DFT results

Q: What does r2SCAN give for Ag6MnO5 in No. 63?
A: The largest atomic spin magnetic moment is 3.640 Bohr magnetons.

Task: estimate the PBE result for RbO4Cl in No. 216.
Answer: V/N 20.0 A^3/atom
When it is measured, the volume is 18.65 Å³/atom (diffraction).

Q: What does r2SCAN give for Ga6N5As in No. 8?
A: The crystallographic density Dx is 6.027 g/cm^3, the ⟨dNN⟩ is 1.992 Å, the a is 12.29 Å, the lattice parameter b is 3.314 Å, the unit cell dimension c is 7.920 Å and the interaxial angle β in the conventional cell is 105.8 °.

Task: estimate the PW91 result for HfZrTi2N4 in No. 65 ((001) plane strained biaxially by +4.5%).
Answer: average DOS within approximately ±0.2 eV of the Fermi level 0.485 states/eV per atom, E(ε) − E(0) 65.85 meV/atom and mean biaxial stress (tension positive) 20.24 GPa

Task: estimate the PBE result for Cu (copper) in No. 225 ((001) plane strained biaxially by +2%).
Answer: calculated band-gap energy 0.00 eV
Experiment gives unstrained Cu (Fm-3m) a band gap of 0 eV (a metal, no gap).

Task: estimate the r2SCAN result for NaCr7O12 in Im-3.
Answer: net spin moment 0.95 μB per atom

Task: estimate the LDA result for B2 ruthenium monoaluminide in No. 221 (under 7.5 GPa).
Answer: average DOS within approximately ±0.2 eV of the Fermi level 0.718 states/eV per atom and average Fermi velocity 6.042 10⁵ m/s

Task: estimate the PBE result for VRe7GeSi13 in No. 8.
Answer: calculated Eg sampled on the k-grid (possibly larger than the full-zone gap, set to 0 when less than 0.1 eV) 0.00 eV

Task: estimate the MACE-MPA-0 (machine-learned potential) result for Pb2ZrHfO6 in No. 99 ((001) plane strained biaxially by +0.5%).
Answer: V/N 14.9 A^3/atom

Q: What does Stillinger-Weber (force field) give for wurtzite GaN in P63mc (-1.2% biaxial strain in the (11-20) plane)?
A: The V/N is 11.3 A^3/atom.
When unstrained GaN (P63mc) is measured, the volume is 11.52 Å³/atom (diffraction).

Task: estimate the PBE result for NbTaC2 in P4/mmm.
Answer: Debye temperature from elastic constants 649.2 K

Q: What does LDA give for B1 tantalum monocarbide (+1% [111] uniaxial strain)?
A: The calculated band-gap energy is 0.00 eV.